DFT results

HfZr₂Pd₄As₄ (Pm, #6), +2.25% uniaxial strain along [001]; DFT-PBEsol (remark: doubtful: the average over energy may be far from the value at the Fermi level itself, and can even change the other way); density of states within about 0.4 eV of the Fermi energy 0.256 states/eV per atom
W₅Ge₃ (I4/mcm, #140), +1.5% shear strain between [100] and [001]; DFT-PBEsol; density of states within about 0.4 eV of the Fermi energy 0.618 states/eV per atom; E(ε) − E(0) 0.832 meV/atom; shearing stress (τ) 1.196 GPa
Ni₈AuPdSn₂ (P3m1, #156); TM; density of states within about 0.4 eV of the Fermi energy 1.120 states/eV per atom
C₂₀H₁₂N₄NiS₈ (P1̄, #2), at 2 GPa; r²SCAN+D3(BJ); density of states within about 0.4 eV of the Fermi energy 0.090 states/eV per atom; electron spin polarization in an energy window around EF -14.83 %; largest local magnetic moment (spin contribution) 0.259 Bohr magnetons
CoAg₂Ni₆Cu₆ (Fmm2, #42), at 6 GPa; DFT-PBEsol; density of states within about 0.4 eV of the Fermi energy 0.976 states/eV per atom; electron spin polarization in an energy window around EF -50.34 %; largest local magnetic moment (spin contribution) 1.622 Bohr magnetons
platinum difluoride (PtF₂) (Pa3̄, #205); DFT-PBEsol; density of states within about 0.4 eV of the Fermi energy 0.650 states/eV per atom
Ni2AgS4 (P2/m); DFT-PBEsol; density of states within about 0.4 eV of the Fermi energy 0.405 states/eV per atom
Fe₂Mn (C2/m, #12), +3% uniaxial strain along [010]; DFT (LDA); density of states within about 0.4 eV of the Fermi energy 1.166 states/eV per atom; largest local magnetic moment (spin contribution) 1.788 Bohr magnetons
FeO (P63/mmc), spins up-up-down; DFT-r2SCAN; density of states within about 0.4 eV of the Fermi energy 0.839 states/eV per atom; electron spin polarization in an energy window around EF -24.44 %; largest local magnetic moment (spin contribution) 3.379 Bohr magnetons; relative energy ΔE (FM start = 0) 179.9 meV per Fe atom [measured: FeO (Fm-3m): ordered moment = 4.03 μB (for Fe, for the composition Fe₀.₉₉O, at 8 K, by neutron diffraction, on a powder)]
Mg₄Sc₆HfZr (I4/mmm, #139); DFT (LDA); density of states within about 0.4 eV of the Fermi energy 1.188 states/eV per atom
V₅S₄Se₆ (P3m1, #156), -3.6% uniaxial strain along [1-100]; r²SCAN+D3(BJ); density of states within about 0.4 eV of the Fermi energy 0.614 states/eV per atom; E(ε) − E(0) 12.17 meV/atom; uniaxial stress (tension positive) -5.901 GPa
Ba₆NiAu (P3̄1c, #163); DFT-HSE06; density of states within about 0.4 eV of the Fermi energy 0.762 states/eV per atom
Hf₂TaCo₉ (R3̄m, #166), +2.25% biaxial strain in the (0001) plane; DFT-r2SCAN; density of states within about 0.4 eV of the Fermi energy 1.406 states/eV per atom; E(ε) − E(0) 16.68 meV/atom; mean biaxial stress (tension positive) 9.353 GPa
NbTi3Se6Te2 (P3m1); rev-vdW-DF2; density of states within about 0.4 eV of the Fermi energy 0.695 states/eV per atom
Pd₈Ni₃Pt (P1, #1); DFT-HSE06; density of states within about 0.4 eV of the Fermi energy 0.393 states/eV per atom; electron spin polarization in an energy window around EF -36.29 %; largest local magnetic moment (spin contribution) 1.469 Bohr magnetons
Cu₂As₂SeS (Pc, #7); rev-vdW-DF2; density of states within about 0.4 eV of the Fermi energy 0.451 states/eV per atom
Zr2CrMnFe2 (Cmcm); DFT-PBEsol; density of states within about 0.4 eV of the Fermi energy 1.162 states/eV per atom; electron spin polarization in an energy window around EF -4.01 %; Voigt–Reuss–Hill shear modulus 62.11 GPa; Young's modulus E in the Hill approximation 167.0 GPa; largest local magnetic moment (spin contribution) 1.363 Bohr magnetons; Poisson's ratio (Hill) 0.344
PdPtBi₂O₈ (P2/m, #10); DFT-r2SCAN; density of states within about 0.4 eV of the Fermi energy 0.329 states/eV per atom
Mg₂ZrTaN₄ (Imma, #74), Imma order with 62% unlike pairs; r²SCAN+SOC; density of states within about 0.4 eV of the Fermi energy 0.136 states/eV per atom
TaTi₅Fe₄Cu₂ (I4/mmm, #139); DFT (LDA) (remark: doubtful: the average over energy may be far from the value at the Fermi level itself, and can even change the other way); density of states within about 0.4 eV of the Fermi energy 0.971 states/eV per atom
Pt₃PdSe₈ (R3̄m, #166), +5.4% shear strain between [11-20] and [0001]; r²SCAN+D3(BJ); density of states within about 0.4 eV of the Fermi energy 0.135 states/eV per atom; E(ε) − E(0) 1.589 meV/atom; shearing stress (τ) 0.399 GPa
BaSrCaFeO₆ (P4₂/mmc, #131); DFT-r2SCAN; density of states within about 0.4 eV of the Fermi energy 0.361 states/eV per atom; electron spin polarization in an energy window around EF -87.37 %; largest local magnetic moment (spin contribution) 2.399 Bohr magnetons; relative energy vs. F4̄3m ordering -2.027 meV/atom
Ag₁₂In₃Bi (Im3̄m, #229), -1.2% uniaxial strain along [001]; MS1 (remark: doubtful: the k-mesh, or the interpolation on it, may be too coarse); density of states within about 0.4 eV of the Fermi energy 0.298 states/eV per atom
Sc₂HfZr₂Co₂ (P1, #1), -1% uniaxial strain along [100]; DFT-PBEsol; density of states within about 0.4 eV of the Fermi energy 1.129 states/eV per atom; E(ε) − E(0) 0.554 meV/atom; uniaxial stress (tension positive) -0.972 GPa